Calculated properties

| compound | space group | case | measured | theory | remark | result |
|---|---|---|---|---|---|---|
| Na₂TlBiI₆ | R3, no. 146 | - | - | DD-r²SCANH | - | computed band gap 3.5 eV |
| ordered Cd₀.₅Zn₀.₅Se | P-4m2, no. 115 | (001) in-plane biaxial strain of +2%, no out-of-plane cell relaxation | unstrained Cd0.5Zn0.5Se (alloy, F-43m): band gap 2.1 eV (experimental value quoted from Adachi's 2009 compilation) | r²SCAN0 | - | computed smallest direct gap 2.638 eV |
| Li₃MoO₃F₃ | R3, no. 146 | biaxial ε∥ = +2%, (0001) plane | - | DFT-r2SCAN | - | lattice constant a 5.142 Å; lattice constant c 13.73 Å; density 3.514 g/cm³; mean distance to the nearest neighbour 1.906 Å; shortest distance from F to its first shell of neighbours 1.995 Å; longest distance from F to its first shell of neighbours 2.133 Å |
| ordered Mo₀.₂₅W₀.₇₅ | P2/m, no. 10 | - | - | MACE-MPA-0 (machine-learned potential) | - | energy of formation 0.0 eV per atom |
| PdAuNi2Sn8 | I4/mmm | - | - | SCAN | - | density of states within about 0.4 eV of the Fermi level 0.386 states/eV per atom |
| Mg₂SnS₃O | Cm, no. 8 | - | - | DFT-PBEsol | - | volume 21 Å³ per atom |
| Ni₅GeGa | P4/mmm, no. 123 | - | - | DFT-PBEsol | without LO-TO splitting | top optical phonon 297 cm⁻¹ |
| BaPtTe | P6₃/mmc, no. 194 | - | - | DFT-r2SCAN | without LO-TO splitting | top optical phonon 128 cm⁻¹ |
| Au2SbCuIn2 | P-4m2 | - | - | DFT-r2SCAN | - | density 9.982 g/cm³; mean distance to the nearest neighbour 2.774 Å; lattice constant a 4.503 Å; lattice constant c 6.637 Å; mean distance from the Sb site to its 8 nearest neighbours 3.027 Å |
| Cs₂MoBr₆ | Fm-3m, no. 225 | - | - | DFT-r2SCAN | - | volume 35 Å³ per atom |
| ordered PbHg₂Se₁.₅S₁.₅ | P1, no. 1 | - | - | DFT (LDA) | - | mean electron mass 0.28 electron masses |
| InAl2PAs2 | P3m1 | - | - | PET-OMAD-S (machine-learned potential) | - | elastic constant C44 27.28 GPa; Poisson's ratio (Hill average) 0.295; Vickers hardness (empirical estimate) 4.763 GPa; longitudinal speed of sound in a polycrystal 5.149 km/s; transverse speed of sound in a polycrystal 2.779 km/s; elastic Debye temperature 321.6 K |
| TaSe₂ | R-3m, no. 166 | - | - | rSCAN | - | density of states within about 0.2 eV of the Fermi level 0.529 states/eV per atom; mean Fermi velocity 5.070 10⁵ m/s |
| La₂Al₂O₂Se₃S | Pmc2₁, no. 26 | at the lattice parameters of La₂Ga₂O₂Se₃S | - | SevenNet-0 (machine-learned potential) | without LO-TO splitting | top optical phonon 698 cm⁻¹ |
| W2Nb | Cmcm | - | - | DFT-r2SCAN | without LO-TO splitting | top optical phonon 260 cm⁻¹ |
| VHf₂S₂Se₄ | C2, no. 5 | - | - | rVV10 | - | density of states within about 0.2 eV of the Fermi level 0.459 states/eV per atom; spin polarisation near the Fermi level 85.71 %; largest spin moment on one atom 1.249 μB |
| La₆Sn₃O₂ | I4/mmm, no. 139 | - | - | DFT-PBEsol | - | elastic constant C33 117.8 GPa; elastic constant C44 27.34 GPa; Poisson's ratio (Hill average) 0.294; longitudinal speed of sound in a polycrystal 3.982 km/s; transverse speed of sound in a polycrystal 2.150 km/s; elastic Debye temperature 235.0 K |
| ordered Al₁.₅Ga₀.₅NAs | Cmm2, no. 35 | - | - | vdW-DF-cx | doubtful: it includes the strain energy of another functional's geometry | energy of formation -0.6 eV per atom |
| CaY₂InS | P4/mmm, no. 123 | - | - | DFT-r2SCAN | - | elastic constant C33 130.5 GPa; elastic constant C44 23.65 GPa; Poisson's ratio (Hill average) 0.234; longitudinal speed of sound in a polycrystal 5.039 km/s; transverse speed of sound in a polycrystal 2.968 km/s; elastic Debye temperature 322.0 K |
| TiAs₂O₆F₂ | P-3, no. 147 | - | - | SCAN0 | - | computed smallest direct gap 5.870 eV |
| Ba₄NiZn | P4/mmm, no. 123 | - | - | optPBE-vdW | - | energy of formation -0.1 eV per atom |
| TiRhPtIn | I-4m2 | - | - | vdW-DF-cx | - | density of states within about 0.2 eV of the Fermi level 0.552 states/eV per atom; mean Fermi velocity 2.211 10⁵ m/s |
| ZrWV₂ | Fm-3m, no. 225 | - | - | MS0 | - | volume 16 Å³ per atom |
| Be4TeSe3 | Amm2 | - | - | DFT-r2SCAN | - | lowest optical phonon at the zone centre (negative if imaginary) 36.51 cm⁻¹; mean electronic relative permittivity 5.702; long-wavelength refractive index (mean over directions) 2.388 |